Computed values

We ran r²SCAN on P substituting for S (next to 2 Hf and 1 Zr) in a sheet of HfZrS2Te2 (1 in 12) and found that its computed widest gap near the Fermi level is 0.275 eV and its computed gap between filled and empty levels is 0.000 eV.
We ran mBJ on the point defect Ge$_\text{B}$ (site 1 of 2) in hexagonal BN (P-6m2, hexagonal) (1 out of 18) (remark: doubtful) and found that its computed widest gap near the Fermi level is 2.322 eV. When undoped BN (P-6m2) is measured, the optical gap is 6.04 eV (deep-UV cryogenic micro-photoluminescence of the exciton).